Calculated properties

r²SCAN gives ordered WSe1.5S0.5 (#8) a theoretical energy gap of 1.13 eV.
AM05 gives spinel ZnIn2O4 a theoretical energy gap of 1.25 eV.
PBEsol gives the Si3As3N(0001) surface (#176) (7.7 Å slab) a theoretical energy gap of 0.54 eV.
HSE06@PBE predicts that antifluorite Li2Se has a theoretical energy gap of 3.79 eV.
LDA gives B1 MgS a theoretical energy gap of 2.58 eV.
In experiments on GeSe (Pnma), the band gap is 1.26 eV (nanostructure, 4 layers, diffuse reflectance). PBE0@PBE predicts that an atomically thin sheet of orthorhombic GeSe (2-layer slab) has a theoretical energy gap of 2.13 eV.
As measured, bulk RuSe2 (Pa-3) has a band gap of 0.76 eV (single crystal, optical absorption). HSE06 gives the RuSe2(100) surface (#58) (12.3 Å slab) a theoretical energy gap of 0.00 eV.
PBE+D3(BJ) gives the Ga2BAs3(11-20) surface (#156) (7.7 Å slab) a theoretical energy gap of 0.77 eV.
PBE+D3 predicts that a slab model of the (110) surface of ZnSe (film thickness ~10 Å) has a theoretical energy gap of 1.92 eV.
PBEsol gives an atomically thin sheet of VS2 (#164) (3-layer slab) a theoretical energy gap of 0.00 eV.
As measured, bulk RbBr (rocksalt, Fm-3m) has a band gap of 7.4 eV. PBE0@PBE gives the CsCl-type RbBr(110) surface (#221) (14.4 Å slab) a theoretical energy gap of 5.61 eV.
LDA gives a (0001) film of AlN (about 15 Å thick) a theoretical energy gap of 3.25 eV.
PBEsol gives phenacite-type Ge3N4 a theoretical energy gap of 2.12 eV.
PBEsol predicts that the ordered Hf0.5Zr0.5O2(001) surface (#4) (15.6 Å slab) (remark: doubtful) has a theoretical energy gap of 3.03 eV.
Measurements on BiSBr (Pnma) find a band gap of 1.95 eV (experimental value quoted from Springer Materials). LAK predicts that demicheleite-(Br) (BiSBr) has a theoretical energy gap of 2.54 eV.
HSE06 gives the In3As2Sb(11-20) surface (#156) (8.8 Å slab) a theoretical energy gap of 1.40 eV.
PBEsol predicts that the ordered Hg0.5Zn0.5S0.5Se0.5(11-20) surface (#160) (16.3 Å slab) has a theoretical energy gap of 0.76 eV.
LDA (VWN) gives Sc2Ge2S5 (#164) a theoretical energy gap of 0.95 eV.
LDA predicts that Si4Ge3C (#6) has a theoretical energy gap of 0.00 eV.
In the lab, bulk ZrO2 (tetragonal, P42/nmc) shows a band gap of 5.8 eV. HSE06@PBE gives the tetragonal ZrO2(100) surface (3.6 Å slab) a theoretical energy gap of 5.42 eV.
PBE predicts that SnGe2O6 (#5) has a theoretical energy gap of 2.51 eV.
Experiment gives MgZn2O3 (alloy, P63mc) a band gap of 3.99 eV (film, optical transmission). HSE06@PBE gives the MgZn2O3(010) surface (#44) (19.4 Å slab) a theoretical energy gap of 3.27 eV.
HSE06@PBE predicts that an atomically thin sheet of Hg3AsSe3SI (#186) (1-layer slab) has a theoretical energy gap of 2.69 eV.
HSE06@PBE gives the In2AlAs3(100) surface (#119) (8.4 Å slab) a theoretical energy gap of 1.64 eV.
HSE06 gives the Hg2ZnTe3(010) surface (#44) (20.0 Å slab) a theoretical energy gap of 1.08 eV.
When bulk TiSi2 (C49, Cmcm) is measured, the band gap is 0 eV (metallic, no gap). optB88-vdW predicts that the C49 TiSi2(100) surface (#63) (3.5 Å slab) has a theoretical energy gap of 0.00 eV.
PBE gives the (010) surface of Ga3As2Sb (Imm2) (18.8 Å film) a theoretical energy gap of 0.38 eV.
HSE06 gives Na2LiSc3N3Cl3 (#8) a theoretical energy gap of 4.74 eV.
PBE0@PBE gives Na3P (#71) a theoretical energy gap of 1.91 eV.
HSE06 predicts that AlBSb2 (#115) has a theoretical energy gap of 0.57 eV.
As measured, BN (P-6m2) has an optical gap of 6.1 eV (film, 1 layer, 10 K, deep-UV reflectance and photoluminescence). SCAN gives an atomically thin sheet of BN (#187) (2-layer slab) a theoretical energy gap of 4.97 eV.
r²SCAN gives a slab model of the (001) surface of LuS (roughly 11 Å in thickness, outermost Lu sites occupied by Zr) a theoretical energy gap of 0.00 eV.